First-principles data

Pb3Zr2HfO9 (P3m1, No. 156) by SevenNet-0+D3(BJ) (machine-learned potential) → volume per atom 15 A^3/atom
ScIrRhAl (I-4m2) by r2SCAN+SOC → volume per atom 15 A^3/atom
Ca3SeSiC2 (Cmmm, No. 65) by vdW-DF-C09 → volume per atom 25 A^3/atom
Rh4Cu (I4/m, No. 87) by r²SCAN → volume per atom 13 A^3/atom
ScAl3N4 (Amm2), at 20 GPa by r²SCAN → volume per atom 10 A^3/atom
LaNi2Mg (R-3m) by HSE12s+SOC → volume per atom 19 A^3/atom
cadmium sulfide (CdS) (P42/mnm, No. 136) by PET-MAD-S 1.6 (machine-learned potential) → volume per atom 27 A^3/atom; vs experiment: CdS (F-43m): volume = 24.81 Å³/atom (diffraction)
Mg5SSe4 (I4/mmm, No. 139) by SevenNet-l3i5 (machine-learned potential) → volume per atom 20 A^3/atom
Ta2WMoN4 (Pmm2, No. 25) by MACE-MPA-0 (machine-learned potential) → volume per atom 10 A^3/atom
MoTi3C4 (I4/mmm, No. 139) by r²SCAN → volume per atom 10 A^3/atom
Hf3Co2Cu (P4/mmm, No. 123) by r²SCAN → volume per atom 16 A^3/atom
BaMgPt2Zn (I-4m2, No. 119) by PBEsol → volume per atom 21 A^3/atom
2H-gallium(II) sulfide, uniaxial strain ε = +2% along [11-20] by optB88-vdW → volume per atom 22 A^3/atom; vs experiment: unstrained GaS (P63/mmc): volume = 21.57 Å³/atom (diffraction)
Tl2KGaF6 (Fm-3m) by PBEsol → volume per atom 17 A^3/atom
RbK3N4F2 (Cm, No. 8), under 5 GPa by PBEsol → volume per atom 16 A^3/atom
SnSi11 (P3m1, No. 156) by r²SCAN → volume per atom 21 A^3/atom
InPS2Se2 (P1) by B1WC → volume per atom 26 A^3/atom
silver aluminum sulfide (AgAlS2) (R-3m, No. 166) by PET-MAD-S 1.6 (machine-learned potential) → volume per atom 20 A^3/atom; vs experiment: AgAlS2 (P3m1): volume = 18.14 Å³/atom (diffraction)
IrAg2CuAl4 (P3m1, No. 156) by vdW-DF3-opt2 → volume per atom 16 A^3/atom
CaFeBiHfO6 (R3, No. 146) by HSE06 (remark: not the ground state) → volume per atom 13 A^3/atom
LaY2NC2 (P-3m1, No. 164), biaxially strained by -2% in the (0001) plane by LDA → volume per atom 16 A^3/atom
Ba4BiCl5 (Immm, No. 71) by MACE-MPA-0 (machine-learned potential) → volume per atom 40 A^3/atom
MgIn2Se2S2 (P1, No. 1) by r²SCAN → volume per atom 27 A^3/atom
CsKAuSb (P21/m, No. 11) by rev-vdW-DF2 → volume per atom 38 A^3/atom